DFT results

SnNiTiS3 [P21/m, monoclinic], two-dimensional structure, 1L by r²SCAN+rVV10 → electron work function 4.08 eV
Hf2Ni4ZnAl [P-3m1] by HSE03 → theoretical band gap Eg 0.00 eV
Rh3Ta2(010) surface [Fdd2, orthorhombic], slab thickness = 13.1 Å by hybrid DFT (HSE06) → electron work function 4.46 eV
AgAuYCa [F-43m, cubic], Ag_Au[0], pure-element reservoirs, 32-atom supercell by PET-OMat-S (machine-learned potential) → energy of formation 1.03 eV
Ni2LaMgP2 [P-3m1, trigonal], Zn_Mg, 1 out of 4 by optPBE-vdW (remark: doubtful: it includes the strain energy of another functional's geometry) → ΔE_sub 0.97 eV
Cu3TeS3F [R3m, rhombohedral], Cu_S[0], pure-element reservoirs, 32-atom supercell by hybrid DFT (HSE06) (remark: doubtful: it includes the strain energy of another functional's geometry) → energy of formation 2.19 eV
ordered Hf2Sn0.5Ge0.5(101) surface [P4/mcc, tetragonal], slab thickness = 8.4 Å by SevenNet-0 (machine-learned potential) → surface energy γ 1.47 J/m²
Ca2Ag7Al3 [P2/m], neutral Ag-on-Al antisite (next to 7 Ag and 1 Al), 24-atom cell, from the pure elements by DFT-PBEsol → energy of formation 0.46 eV
gallium monoxide(010) surface [Immm, orthorhombic], slab thickness = 6.0 Å by hybrid DFT (HSE06) → E_vac − E_CBM 2.65 eV
rock-salt ScP [Fm-3m] by hybrid DFT (HSE06) → D(E) averaged from about 0.4 eV below to about 0.4 eV above EF 0.072 states/eV per atom
AlNi6Mo [P4/mmm, tetragonal], Mo_Al[0], pure-element reservoirs, 32-atom supercell by r²SCAN+SOC → energy of formation 2.90 eV
chromium pentafluoride [Pbcm, orthorhombic] by hybrid DFT (HSE06) (remark: doubtful: it includes the strain energy of another functional's geometry) → E_form -2.10 eV/atom [measured: formation enthalpy = -1244 kJ/mol (give or take 0.021, at 298 K, from gas-phase and heterogeneous equilibria)]
Hf2CoNiSi2 [R3m] by MGGAC → D(E) averaged from about 0.4 eV below to about 0.4 eV above EF 0.583 states/eV per atom, degree of spin polarisation around EF -52.03 %, highest spin moment of any atom 0.981 μ_B
Hf6N5 [C2/m, monoclinic], H_i[0], 33-site supercell, μ_N at the N-rich limit by DFT-PBEsol → energy of formation -0.36 eV
In2Sc3YN6 [P-3m1, trigonal], Sn_In, 1 out of 8 by DFT (r2SCAN) → ΔE_sub 0.84 eV
CsTe4 [P21/c, monoclinic], V_Cs[0], 40-site supercell, μ_Cs at the Cs-rich limit by DFT-PBEsol → energy of formation 2.64 eV
LaY2Sc3O9 [P1], Ca substituting for Y (site 1 of 2), 1 in 4 by hybrid DFT (HSE06) → theoretical largest energy gap near the Fermi level 3.567 eV, theoretical energy gap between occupied and unoccupied states 1.365 eV, total magnetic moment per cell 1 μ_B, highest spin moment of any atom 0.615 μ_B
Zn2AlSbO6 [R3, rhombohedral] by DFT-PBEsol → E_form -1.90 eV/atom
AlCoBe4 [F-43m, cubic], Pd_Co, 1 out of 8 by SevenNet-0 (machine-learned potential) → ΔE_sub -0.04 eV
Mo2C [Pnnm], (010) surface, 10.4 Å film by HISS → theoretical band gap Eg 0.00 eV [measured: bulk Mo2C (phase not stated): band gap = 0 eV (a metal, no gap)]
RhAg2Br6 [P-31m, trigonal], V_Br[0], pure-element reservoirs, 27-atom supercell by rVV10 → energy of formation 1.68 eV
CsSe3 [P-1, triclinic] by GW (G₀W₀@r²SCAN) → theoretical band gap Eg 2.49 eV
ZnCaSi2N4 [I-4, tetragonal], V_Ca[0], pure-element reservoirs, 40-atom supercell by DFT (LDA) (remark: doubtful: it includes the strain energy of another functional's geometry) → energy of formation 7.01 eV
AlSc2 [P63/mmc, hexagonal], In_Al, 16.7% In doping by DFT-PBEsol → D(E) averaged from about 0.4 eV below to about 0.4 eV above EF 1.123 states/eV per atom